Simulation summary

crystal & symmetry & system & observed & theory & remark & result \\
\hline
AlBSb2 & R3m & - & - & DFT (PBE) & doubtful & density of electronic states g(E) within roughly 0.2 eV on either side of the Fermi level 0.046 states/eV per atom \\
β-NiMn & - & - & - & DFT (PBE) & - & density of electronic states g(E) within roughly 0.2 eV on either side of the Fermi level 0.763 states/eV per atom; Fermi-surface average of vF 3.246 10⁵ m/s; spin polarization P close to the Fermi level -63.63 %; highest spin magnetic moment among all atomic sites 3.503 Bohr magnetons \\
TaSnS₄ & - & two-dimensional structure, biaxial strain ε∥ = +1% & - & r2SCAN meta-GGA & - & density of electronic states g(E) within roughly 0.2 eV on either side of the Fermi level 0.409 states/eV per atom \\
rock-salt TiN & Fm-3m & - & - & MS2 & doubtful & density of electronic states g(E) within roughly 0.2 eV on either side of the Fermi level 0.408 states/eV per atom \\
TaTi₃Si₃Ge & Pmm2 & - & - & DFT (PBE) & - & density of electronic states g(E) within roughly 0.2 eV on either side of the Fermi level 0.600 states/eV per atom \\
alpha-Mg & - & - & - & PBE+D3(BJ) & - & density of electronic states g(E) within roughly 0.2 eV on either side of the Fermi level 0.394 states/eV per atom; Fermi-surface average of vF 9.557 10⁵ m/s \\
Pd₂AgCu & Fm3̄m & - & - & DFT-LDA & doubtful & density of electronic states g(E) within roughly 0.2 eV on either side of the Fermi level 0.547 states/eV per atom \\
Li6CS & P-6m2 & - & - & DFT (PBE) & - & density of electronic states g(E) within roughly 0.2 eV on either side of the Fermi level 0.101 states/eV per atom \\
MoRu₂ & Fd3̄m & - & - & DFT (PBE) & - & density of electronic states g(E) within roughly 0.2 eV on either side of the Fermi level 1.412 states/eV per atom \\
hcp Au & P63/mmc & -0.5% biaxial strain in the (11-20) plane & - & DFT-LDA & doubtful & density of electronic states g(E) within roughly 0.2 eV on either side of the Fermi level 0.320 states/eV per atom \\
MoReS₄ & P6̄m2 & at p = 1 GPa & - & DFT-LDA & - & density of electronic states g(E) within roughly 0.2 eV on either side of the Fermi level 0.524 states/eV per atom \\
TiTaO₄ & I4̄m2 & at p = 12 GPa & - & RPBE & - & density of electronic states g(E) within roughly 0.2 eV on either side of the Fermi level 0.483 states/eV per atom \\
FeP & P6₃/mmc & - & - & DFT-LDA & - & density of electronic states g(E) within roughly 0.2 eV on either side of the Fermi level 0.847 states/eV per atom; Fermi-surface average of vF 3.197 10⁵ m/s \\
HfTaSSe3 & - & sheet, -1.6% biaxial strain in its plane & - & DFT (PBEsol) & doubtful: the k-mesh, or the interpolation on it, may be too coarse & density of electronic states g(E) within roughly 0.2 eV on either side of the Fermi level 0.333 states/eV per atom \\
Pt2Mo-type VNi₂ & - & uniaxially strained by +3% along [100] & - & DFT (PBEsol) & - & density of electronic states g(E) within roughly 0.2 eV on either side of the Fermi level 0.888 states/eV per atom; Fermi-surface average of vF 3.201 10⁵ m/s; E_strain 4.924 meV per atom; uniaxial tensile stress (negative in compression) 4.146 GPa \\
Ta₂PdS₆ & C2/m & - & - & DFT (PBE) & - & density of electronic states g(E) within roughly 0.2 eV on either side of the Fermi level 0.133 states/eV per atom \\
ordered FeSe₀.₅Te₀.₅ & Pmmn & uniaxially strained by -2.4% along [001] & - & DFT (PBEsol) & - & density of electronic states g(E) within roughly 0.2 eV on either side of the Fermi level 0.988 states/eV per atom; spin polarization P close to the Fermi level -18.38 %; highest spin magnetic moment among all atomic sites 1.519 Bohr magnetons; E_strain 3.749 meV per atom; uniaxial tensile stress (negative in compression) -3.128 GPa \\
TaWSi₂ & R3̄m & - & - & DFT (PBEsol) & - & density of electronic states g(E) within roughly 0.2 eV on either side of the Fermi level 0.745 states/eV per atom; Fermi-surface average of vF 4.589 10⁵ m/s \\
ordered Zr₀.₂Ti₀.₈N & I4/m & +1% isotropic strain within the (001) plane & - & r2SCAN meta-GGA & - & density of electronic states g(E) within roughly 0.2 eV on either side of the Fermi level 0.430 states/eV per atom; E_strain 3.786 meV per atom; half-trace of the in-plane stress tensor (compression negative) 6.069 GPa \\
KCuIn & F4̄3m & keeping the KPtIn lattice & - & DFT (PBE) & - & density of electronic states g(E) within roughly 0.2 eV on either side of the Fermi level 0.555 states/eV per atom; Fermi-surface average of vF 6.339 10⁵ m/s \\
Ti4Si3Ge & Fmmm & +2.4% uniaxial strain along [001], other dimensions held & - & r2SCAN meta-GGA & - & density of electronic states g(E) within roughly 0.2 eV on either side of the Fermi level 0.569 states/eV per atom; E_strain 2.795 meV per atom; uniaxial tensile stress (negative in compression) 2.697 GPa \\
GaBP₂ & P3̄m1 & keeping the AlBP₂ lattice & - & r2SCAN+rVV10 & - & density of electronic states g(E) within roughly 0.2 eV on either side of the Fermi level 0.281 states/eV per atom \\
CrGaF₅ & Immm & +3% isotropic strain within the (010) plane & - & DFT (PBEsol) & - & density of electronic states g(E) within roughly 0.2 eV on either side of the Fermi level 0.192 states/eV per atom; spin polarization P close to the Fermi level 100 %; highest spin magnetic moment among all atomic sites 3.682 Bohr magnetons; half-trace of the in-plane stress tensor (compression negative) 7.573 GPa \\
Pd₂NiGe₂Si & P4̄m2 & - & - & DFT-LDA & - & density of electronic states g(E) within roughly 0.2 eV on either side of the Fermi level 0.304 states/eV per atom \\
Mn2NCl & P3m1 & spins ferromagnetic & - & DFT (PBE) & - & density of electronic states g(E) within roughly 0.2 eV on either side of the Fermi level 0.556 states/eV per atom; Fermi-surface average of vF 1.967 10⁵ m/s; spin polarization P close to the Fermi level 22.52 %; highest spin magnetic moment among all atomic sites 3.270 Bohr magnetons \\
Fe₂CoNi & P4/mmm & -1% isotropic strain within the (001) plane & - & DFT (PBEsol) & - & density of electronic states g(E) within roughly 0.2 eV on either side of the Fermi level 1.217 states/eV per atom; Fermi-surface average of vF 2.342 10⁵ m/s; spin polarization P close to the Fermi level -76.01 %; highest spin magnetic moment among all atomic sites 2.667 Bohr magnetons; E_strain 0.962 meV per atom; half-trace of the in-plane stress tensor (compression negative) -1.253 GPa \\
Pd₅GaAs & P4/mmm & uniaxially strained by -0.5% along [110] & - & DFT (PBEsol) & - & density of electronic states g(E) within roughly 0.2 eV on either side of the Fermi level 0.123 states/eV per atom; E_strain 0.272 meV per atom; uniaxial tensile stress (negative in compression) -1.075 GPa \\
NbWS₃Se & P3m1 & +3% isotropic strain within the (0001) plane & - & rev-vdW-DF2 & - & density of electronic states g(E) within roughly 0.2 eV on either side of the Fermi level 0.493 states/eV per atom; E_strain 24.65 meV per atom; half-trace of the in-plane stress tensor (compression negative) 6.678 GPa \\
NbTiIr₄ & F4̄3m & - & - & DFT (PBE) & - & density of electronic states g(E) within roughly 0.2 eV on either side of the Fermi level 1.311 states/eV per atom \\
SrZrPt2Bi2 & R3m & +1.5% biaxial strain in the (0001) plane & - & r2SCAN+rVV10 & - & density of electronic states g(E) within roughly 0.2 eV on either side of the Fermi level 0.077 states/eV per atom \\
RhCo & P3m1 & +1.2% biaxial strain in the (0001) plane & - & DFT (PBEsol) & - & density of electronic states g(E) within roughly 0.2 eV on either side of the Fermi level 1.299 states/eV per atom; Fermi-surface average of vF 2.938 10⁵ m/s; spin polarization P close to the Fermi level -10.98 %; highest spin magnetic moment among all atomic sites 1.652 Bohr magnetons; E_strain 5.599 meV per atom; half-trace of the in-plane stress tensor (compression negative) 6.113 GPa \\
FePd & Pm3̄m & - & FePd (P4/mmm): ordered moment = 3.01 μB (powder, for Fe, neutron diffraction at room temperature) & SCAN & not the ground state & density of electronic states g(E) within roughly 0.2 eV on either side of the Fermi level 1.014 states/eV per atom; Fermi-surface average of vF 3.695 10⁵ m/s; spin polarization P close to the Fermi level -71.75 %; highest spin magnetic moment among all atomic sites 3.238 Bohr magnetons \\